compound  space group  functional  result  experiment
MoCrB2  I41md  r²SCAN  formation energy -0.45 eV atom⁻¹  -
Mn3FePd4  Cmmm  r²SCAN  formation energy -0.39 eV atom⁻¹  -
CaCuO2  C2  r2SCAN+U  shear modulus 28 GPa; elastic modulus (E) 76 GPa  -
h-iron(II,III) oxide  Cmcm  r2SCAN+U  cell volume per atom 9.9 Å3/atom  Fe3O4 (Fd-3m): volume 10.53 Å³/atom (10 K, diffraction)
AgAs2  C2/c  a learned potential, on a structure that the potential relaxed and DFT didn't  V_MLIP (MLIP-relaxed geometry, not DFT-relaxed) 21.07 Å3/atom; ΔE_f with both energy and relaxation from an ML potential instead of DFT 0.086 eV atom⁻¹; MLIP energy above competing phases (MLIP-relaxed structure, no DFT relaxation) 86 meV atom⁻¹  -
Mn3Co3Si2  Pn-3m  r²SCAN  crystallographic density D_x 7.50 g/cm3; E_compound − E_competing phases 42 meV atom⁻¹; energy of cohesion 4.55 eV atom⁻¹; total density of states (TDOS) at E_F 0.51 per eV per atom  -
CuNiHfO4  P4122  r2SCAN+U  crystallographic density D_x 7.63 g/cm3; E_compound − E_competing phases 162 meV atom⁻¹  -
La7Zr5Os3O28  R-3m  r²SCAN  stabilization energy of the lowest collinear or noncollinear state relative to the ferromagnet 140 meV per magnetic atom  -